First-principles data

ordered Sn0.5Ge0.5 in #12, pressurized to 8 GPa; DFT (LDA); calculated smallest direct gap 0.355 eV
Ba3Hf2O7 in #139, biaxial ε∥ = +1.5%, (100) plane; B3PW91; calculated smallest direct gap 5.558 eV
In2GaP2As in #8, cell parameters taken from In2GaP2Sb; DFT (r2SCAN); calculated smallest direct gap 0.390 eV
Al3AsSb2 in Imm2; mBJ; calculated smallest direct gap 1.753 eV
monoclinic Ba2BiTaO6, +3% biaxial strain in (100), no Poisson relaxation; hybrid DFT (HSE06); calculated smallest direct gap 3.584 eV; vs experiment: Ba2BiTaO6 (R-3): band gap 3.2 eV (film, 40 nm, optical absorption)
TaO2F in #74; HSE12s; calculated smallest direct gap 4.351 eV; vs experiment: TaO2F (perovskite-type with empty A site, Pm-3m): band gap 4.1 eV (powder, diffuse reflectance)
ordered Rb2S0.5Se0.5 in #166, cell parameters taken from Cs4SSe; DFT (PBEsol); calculated smallest direct gap 1.749 eV
ordered AlAs0.5Sb0.5 in #115; PBEsol+D3(BJ); calculated smallest direct gap 0.656 eV
RbCl2 in I4/mmm; DFT (r2SCAN); calculated smallest direct gap 2.772 eV
ordered Si0.5Ge0.5 in #51, biaxial ε∥ = +1.5%, (010) plane; AM05 (remark: doubtful: the gap is so narrow that the bands may be crossed or inverted); calculated smallest direct gap 0.451 eV
AlSb, +0.75% shear, axes [110] and [001]; DSH; calculated smallest direct gap 2.290 eV; vs experiment: unstrained AlSb (F-43m): smallest direct gap 2.22 eV (300 K, optical)
ordered Ge0.375Si0.625 in #115, biaxial ε∥ = +2.4%, (110) plane; TASK; calculated smallest direct gap 1.089 eV